- CdZnGa3As3S2 [Pmn2_1]: r2SCAN meta-GGA volume 22.6 Å³/atom
- Sc2SbTe [Pmma]: r²SCAN+rVV10 volume 25.5 Å³/atom
- Mn2Cu4Ga9 [P-3m1]: r2SCAN meta-GGA volume 15.0 Å³/atom
- MgZnGeO4 [P4_122]: HSE06 hybrid DFT volume 10.3 Å³/atom
- BaRuIrB2 [I-4m2]: r2SCAN meta-GGA volume 18.0 Å³/atom
- Dy3PbB [Pm-3m]: r2SCAN meta-GGA volume 25.3 Å³/atom
- NbSiTe [P4/nmm]: r²SCAN+D4 volume 21.2 Å³/atom
- InZrF5 [Cmce]: r2SCAN meta-GGA volume 15.1 Å³/atom
- Rb3Ca2VMo2O12 [C2/c]: r2SCAN meta-GGA volume 17.6 Å³/atom
- Mg4Cu15Ag5CdZn15 [R-3m]: r2SCAN meta-GGA volume 13.9 Å³/atom
- CoAl2 [Fm-3m]: DFT (PBEsol) volume 14.7 Å³/atom
- SrAlSn [P-6m2]: r2SCAN meta-GGA volume 29.3 Å³/atom
- Hg2TeI2 [P2_12_12_1]: r²SCAN+rVV10 volume 39.0 Å³/atom
- La6OsTe2 [P-62m]: r²SCAN+rVV10 volume 30.5 Å³/atom
- Cs8Zn3BeTi4O16 [P1]: r2SCAN meta-GGA volume 18.3 Å³/atom
- TiTaVO6 [P-421m]: r2SCAN meta-GGA volume 10.8 Å³/atom
- iodine bromide (IBr) [Cmcm], without spin polarization: HSE06+D3 volume 35.7 Å³/atom
- Rh2Sn3S3 [R-3]: r²SCAN+rVV10 volume 20.6 Å³/atom
- CaMg2 [P6_3/mmc]: r2SCAN meta-GGA volume 28.3 Å³/atom [experiment: volume = 28.62 Å³/atom (diffraction)]
- thortveitite-type cadmium pyrovanadate: SCAN volume 14.0 Å³/atom [experiment: Cd2V2O7 (P-1): volume = 12.79 Å³/atom (296 K, diffraction)]
- AcRhC2 [P4_1]: r2SCAN meta-GGA volume 16.2 Å³/atom
- phosphoryl trifluoride (POF3) [P-3m1]: r²SCAN+rVV10 volume 13.9 Å³/atom
- MgZrN2 [P3m1]: HSE06 hybrid DFT volume 12.6 Å³/atom
- TlCuO [C2/c]: r²SCAN+U volume 19.8 Å³/atom
- Ba3Si4P6 [P2_1/m]: r2SCAN meta-GGA volume 24.4 Å³/atom [experiment: volume = 23.99 Å³/atom (diffraction)]
- MgPa2O6 [C2/c]: HSE06 hybrid DFT volume 12.3 Å³/atom
- BaNi3P8 [Cmcm]: r2SCAN meta-GGA volume 17.9 Å³/atom
- Ge3P4 [Pnma]: HSE06 hybrid DFT volume 27.2 Å³/atom
- ScAl5C4O [R3m]: r²SCAN+rVV10 volume 11.5 Å³/atom
- ZrFe4Zn [F-43m]: r2SCAN meta-GGA volume 13.8 Å³/atom
- CaLaNb2O3N3 [Pm]: HSE06 hybrid DFT volume 13.1 Å³/atom
- Th5SnO12 [Pca21]: HSE06 hybrid DFT volume 14.1 Å³/atom